{"formula": "monoclinic ordered Mg0.25Zn0.75O", "sg": "No. 6", "case": "N-for-O substitution (site 4 of 8), 6.25% N", "xc": "HSEsol", "calculated E_LUMO − E_HOMO [eV]": 0.000}
{"formula": "orthorhombic TaNb2CN2", "sg": "No. 44", "xc": "GGA-PBE", "lattice constant a [Å]": 3.129, "b-axis lattice constant [Å]": 4.405, "lattice constant c [Å]": 9.618, "ρ [g/cm³]": 10.19, "mean distance to the closest neighbouring atom [Å]": 2.176, "minimum nearest-neighbour distance [Å]": 2.136}
{"formula": "rhombohedral InSbTe3", "sg": "No. 160", "xc": "LDA", "remark": "doubtful", "density of states within about 0.2 eV of the Fermi energy [states/eV per atom]": 0.181}
{"formula": "monoclinic ordered K0.5Na0.5HSe", "sg": "No. 6", "xc": "r²SCAN", "directional harmonic mean hole mass ⟨1/m_h*⟩⁻¹ [mₑ]": 0.814}
{"formula": "tetragonal TaNiAl2(100) surface", "sg": "No. 119", "case": "3.7 Å film", "xc": "WC", "workfunction [eV]": 4.06}
{"formula": "tetragonal ordered Hf0.25Zr0.75SiSe", "sg": "No. 107", "xc": "LDA", "remark": "doubtful: it includes the strain energy of another functional's geometry", "energy relative to the composition-weighted average of ZrSiSe and HfSiSe in their P4/nmm forms [meV atom⁻¹]": -0.272}
{"formula": "tetragonal CuAg2TaSe4", "sg": "No. 111", "xc": "PET-OMat-S (machine-learned potential)", "ΔE_f [eV per atom]": -0.48}
{"formula": "GaAs(110) surface", "case": "10.1 Å film", "xc": "RPBE", "E_vac − E_CBM [eV]": 4.02, "expt.": "electron affinity 4.07 eV (single crystal, (110) face, photoelectric threshold minus gap)"}
{"formula": "cubic Ba2TiNbO6", "sg": "No. 225", "xc": "GGA-PBE", "density of states within about 0.4 eV of the Fermi energy [states/eV per atom]": 0.213}
{"formula": "Hf2TiS6", "sg": "C2/m", "xc": "PBE+D3(BJ)", "directional harmonic mean hole mass ⟨1/m_h*⟩⁻¹ [mₑ]": 0.557}
{"formula": "trigonal CoNi2Si6", "sg": "No. 164", "case": "neutral Si-site vacancy (next to 1 Co and 3 Ni), 36-atom cell, from the pure elements", "xc": "GGA-PBE", "remark": "doubtful: it includes the strain energy of another functional's geometry", "ΔE_f [eV]": 1.46}
{"formula": "monoclinic ordered Mg0.25Cd0.75Se0.5Te0.25S0.25", "sg": "No. 6", "xc": "MACE-MPA-0+D3(BJ) (machine-learned potential)", "energy relative to the composition-weighted average of MgCd3Se2Te2 and MgCd3Se2S2 in their Pm forms [meV atom⁻¹]": 6.545}
{"formula": "orthorhombic SrCO3(110) surface", "sg": "No. 62", "case": "11.2 Å film", "xc": "SevenNet-l3i5 (machine-learned potential)", "surface energy σ [J m-2]": 0.54}
{"formula": "InGaAlN3", "sg": "Cm", "case": "(010) surface, 9.7 Å film", "xc": "HSE06@PBE", "calculated band gap [eV]": 2.37}
{"formula": "orthorhombic ordered Hf0.5Ti0.5Si(100) surface", "sg": "No. 31", "case": "7.4 Å film", "xc": "GGA-PBE", "mean distance to the closest neighbouring atom [Å]": 2.498, "slab thickness between the outermost nuclei [Å]": 5.757, "minimum nearest-neighbour distance [Å]": 2.391}
{"formula": "YSc2InN4", "sg": "I-4m2", "case": "Sn substituting for In, under -0.75% of biaxial strain in the (001) plane, 1 in 5", "xc": "SevenNet-0 (machine-learned potential)", "energy of substitution [eV]": 0.38}
{"formula": "beta-Ge3N4(0001) surface", "sg": "No. 176", "case": "7.7 Å film", "xc": "GGA-PBE", "VBM depth below vacuum [eV]": 5.91}
{"formula": "rhombohedral Co3NiSi4", "sg": "No. 146", "case": "neutral Ni-site vacancy, 32-atom cell", "xc": "optB88-vdW", "density of states within about 0.4 eV of the Fermi energy [states/eV per atom]": 0.344}
{"formula": "PtCoO2 delafossite", "case": "neutral Pt on the Co site, 28-atom cell", "xc": "GGA-PBE", "remark": "doubtful", "density of states within about 0.4 eV of the Fermi energy [states/eV per atom]": 0.309}
{"formula": "cubic ordered AlAs0.25P0.75", "sg": "No. 221", "xc": "PET-OMat-S (machine-learned potential)", "G_VRH [GPa]": 46.52, "modulus of elasticity (Hill average) [GPa]": 118.6, "maximum phonon frequency at Γ (simulation cell) [cm⁻¹]": 278.7, "energy relative to the composition-weighted average of AlAs and AlP in their Fm-3m forms [meV atom⁻¹]": 15.21, "Poisson's ratio from the Hill-averaged bulk and shear moduli": 0.275, "longitudinal sound speed in the polycrystalline material [km/s]": 6.665}
{"formula": "bcc Fe(111) surface", "sg": "No. 229", "case": "6.6 Å film", "xc": "GGA-PBE", "total magnetic moment per atom [μB per atom]": 2.55}
{"formula": "orthorhombic Hf3P2", "sg": "No. 62", "xc": "GGA-PBEsol", "lattice constant a [Å]": 10.09, "b-axis lattice constant [Å]": 3.552, "lattice constant c [Å]": 9.760, "expt.": "a = 10.128, b = 3.571, c = 9.868 Å (293 K, diffraction, on the paper's own axes)"}
{"formula": "PbSb2O6-type CaSb2O6(11-20) surface", "case": "5.3 Å film", "xc": "revTPSS", "calculated E_g (direct) [eV]": 2.096}
{"formula": "TiN(001) surface", "case": "6.3 Å film", "xc": "MEAM (force field)", "surface energy σ [J m-2]": 1.31}